formula & symmetry & expt. & method & remark & result \\
\hline
ZrCu3Si2 & C2/m & - & DFT (r2SCAN) & - & stiffness coefficient c44 73.0 GPa; stiffness coefficient c55 85.0 GPa; stiffness coefficient c66 90.0 GPa; stiffness coefficient c15 -30.6 GPa; stiffness coefficient c25 8.8 GPa; stiffness coefficient c35 13.3 GPa \\
orthorhombic CaO6SnTi2 & Amm2 & - & DFT (r2SCAN) & - & effective mass of electrons along the crystallographic a axis 0.99 mₑ; electron mass parallel to the b-axis 1.1 mₑ; effective mass of electrons along the crystallographic c axis 30 mₑ \\
monoclinic CuLa2NSi & P21/m & - & DFT (r2SCAN) & - & real part of the dielectric function at 633 nm 5.7; imaginary permittivity ε″ at 633 nm 10 \\
SrSn2Se3 & P-3m1 & - & r2SCAN+rVV10 & - & electron effective mass 0.23 mₑ \\
tetragonal Ag4CoY5 & P4/mmm & - & DFT (r2SCAN) & - & volume 23.0 Å³ per atom \\
Rb3SmV2O8 & P-3m1 & - & DFT (r2SCAN) & - & formation energy from the elements -2.77 eV/atom \\
LaRh6GeAs3 & P-6m2 & - & DFT (r2SCAN) & - & interband contribution to ε_2 at 3 eV 15; interband contribution to ε_2 at 5 eV 8.9 \\
CaRhPdP2 & I-4m2 & - & DFT (r2SCAN) & metallic, and in good metals electrons carry most of the heat & κ_e (Wiedemann–Franz, 300 K) 25 W/m·K; K/μ 2.90; longitudinal speed of sound 5.54 km s⁻¹; v_t 2.69 km s⁻¹; average elastic wave velocity v_m 3.03 km s⁻¹; Debye temperature 357 K; minimum lattice thermal conductivity 0.96 W/m·K \\
Ca2PdPt3Si4 & P-4m2 & - & DFT (r2SCAN) & - & ħω_p (intraband, unscreened) 4.74 eV; smallest principal value of unscreened ħω_p 2.40 eV; energy of the lowest-lying plasmon 17.60 eV; LSPR quality factor −ε′/ε″ (λ = 633 nm) 0.82; solar absorptivity of the opaque material 34 %; visible transmittance T_vis at a film thickness of 10 nm 37 % \\
TiCoCuIn & F-43m & - & DFT (r2SCAN) & - & dip position in the reflection spectrum 470 nm; reflectivity at the dip 41 % \\
hexagonal As2Ba2Cd2O & P63/mmc & - & r2SCAN+rVV10 & - & cadmium electric field gradient (V_zz) 4.04 ×10²¹ V/m²; Cd-site field-gradient asymmetry parameter 0.00; arsenic electric field gradient (V_zz) -11.5 ×10²¹ V/m²; As-site field-gradient asymmetry parameter 0.00; magnitude of the As quadrupole coupling constant 86.4 MHz; highest As NQR frequency 43.2 MHz \\
rhombohedral STeTi & R-3m & - & r2SCAN+rVV10 & - & K_0 32 GPa \\
orthorhombic BiO4V & Cmcm & BiO4V (C2/c): field gradient asymmetry = 0.38 (for V, by solid-state ⁵¹V NMR, on a polycrystal) & DFT (r2SCAN) & - & bismuth electric field gradient (V_zz) 15.1 ×10²¹ V/m²; Bi-site field-gradient asymmetry parameter 0.74; magnitude of the Bi quadrupole coupling constant 155 MHz; highest Bi NQR frequency 24.6 MHz; vanadium electric field gradient (V_zz) 1.23 ×10²¹ V/m²; V-site field-gradient asymmetry parameter 0.10 \\
monoclinic Mn2NbO12V3 & Pm & - & r2SCAN+U & - & formation energy from the elements -2.44 eV/atom \\
orthorhombic BNiTa & Pnma & - & DFT (r2SCAN) & - & Ta 5d PDOS per atom integrated over occupied states 4.0; occupied Ta 5d band center relative to the Fermi level -3.32 eV; Ni 3d PDOS per atom integrated over occupied states 8.7; occupied Ni 3d band center relative to the Fermi level -2.83 eV; B 2p PDOS per atom integrated over occupied states 2.8; occupied B 2p band center relative to the Fermi level -3.95 eV \\
tetragonal BaGaInRh2 & P4/nmm & - & DFT (r2SCAN) & - & magnitude of the In quadrupole coupling constant 9.67 MHz; highest In NQR frequency 1.61 MHz; gallium electric field gradient (V_zz) -2.89 ×10²¹ V/m²; Ga-site field-gradient asymmetry parameter 0.00; magnitude of the Ga quadrupole coupling constant 11.9 MHz; highest Ga NQR frequency 5.97 MHz \\
tetragonal Cu3La5 & P4/mmm & - & DFT (r2SCAN) & - & K_0 41 GPa \\
monoclinic B3Li5Na4O9 & C2/c & - & DFT (r2SCAN) & - & stiffness coefficient c46 -0.1 GPa \\
Rb3W2Cl9 & P63/mmc & - & r2SCAN+U+rVV10 & - & mean Bader atomic volume of rubidium 27.6 Å³; mean Bader atomic volume of tungsten 14.3 Å³; mean Bader atomic volume of chlorine 29.6 Å³ \\
Ca3Ni6PdPt2 & R-3m & - & DFT (r2SCAN) & - & Ni-projected spin moment magnitude from a calculation with spin-orbit coupling 0.54 μB; Pt-projected spin moment magnitude from a calculation with spin-orbit coupling 0.16 μB; total spin magnetic moment with spin-orbit coupling 3.01 μB per formula unit \\
orthorhombic BeCs2Te4Ti & Fddd & - & r2SCAN+rVV10 & - & calculated E_g^dir 1.34 eV; calculated E_gap with SO coupling 1.32 eV \\
CsAgOsCl6 & C2 & - & r2SCAN+rVV10 & - & effective mass of holes in the a direction 1.5 mₑ \\
tetragonal AgSrY2 & P4mm & - & DFT (r2SCAN) & - & density of states at the Fermi level 0.49 per eV per atom \\
trigonal AgCrIO6 & P-31c & - & DFT (r2SCAN) & - & net magnetic moment μ 0.22 μB per atom \\